First-principles data

hybrid DFT (HSE06) run on Zr2Br5Cl in Amm2 finished: calculated energy band gap = 0.91 eV
HSEsol run on ordered CsMg0.5Hg0.5F3 in Fm-3m finished: calculated energy band gap = 5.09 eV
DFT-PBE run on Cs2LiVO4 in F-43m finished: calculated energy band gap = 3.76 eV; vs experiment: Cs2LiVO4 (orthorhombic Cmc21): band gap = 3.7 eV (powder, UV-vis-NIR diffuse reflectance)
hybrid DFT (HSE06) run on LuAlCl6 in Pnn2 finished: calculated energy band gap = 5.63 eV
HSE06+D3 run on KTiF4 in P4/mmm finished: calculated energy band gap = 3.26 eV
hybrid DFT (HSE06) run on YbZnSi in P63/mmc finished: calculated energy band gap = 0.00 eV
hybrid DFT (HSE06) run on RbK5O3 in P3m1 finished: calculated energy band gap = 3.00 eV
DFT (r2SCAN) run on Y2ScGe2 in Pnma finished: calculated energy band gap = 0.00 eV
hybrid DFT (HSE06) run on Ac2BiAs in R-3m finished: calculated energy band gap = 0.00 eV
an optimally tuned hybrid with spin-orbit coupling run on KAu3S2 in P-3m1 finished: calculated energy band gap = 2.58 eV
HSE06+D3 run on CsWOF5 in P1 finished: calculated energy band gap = 6.14 eV
DFT (r2SCAN) run on Cs2Ru2O9 in R-3m finished: calculated energy band gap = 0.89 eV
hybrid DFT (HSE06) run on AgAl2Cl7 in Cc finished: calculated energy band gap = 4.99 eV
hybrid DFT (HSE06) run on wurtzite-stannite copper zinc germanium sulfide finished: calculated energy band gap = 1.78 eV; vs experiment: band gap = 2.02 eV (300 K, polarized absorption)
r2SCAN+U run on Sr2MnReO6 in R-3 finished: calculated energy band gap = 0.00 eV
DFT (r2SCAN) run on BaTa2O6 (barium metatantalate) in Cmcm finished: calculated energy band gap = 2.73 eV; vs experiment: BaTa2O6 (orthorhombic): band gap = 4.1 eV
DFT-PBE run on Cr2BPS6 in P21/m finished: calculated energy band gap = 1.56 eV
DFT (r2SCAN) run on BaAg2TiS4 in I-42m finished: calculated energy band gap = 0.76 eV
HSEsol run on Hg3S2I2 in Imma finished: calculated energy band gap = 2.35 eV; vs experiment: band gap = 2.25 eV (powder, 298 K, UV-vis diffuse reflectance)
hybrid DFT (HSE06) run on Sr6GaN5 in P63/mcm finished: calculated energy band gap = 1.18 eV
r2SCAN+rVV10 run on Sr2OF2 in Pnma finished: calculated energy band gap = 4.22 eV
DFT (r2SCAN) run on Ag3In(PO4)2 in C2/m finished: calculated energy band gap = 1.77 eV
hybrid DFT (HSE06) run on CsCu2IBr2 in Cmcm finished: calculated energy band gap = 3.23 eV
hybrid DFT (HSE06) run on Sr2LuTaO6 in P21/m finished: calculated energy band gap = 4.49 eV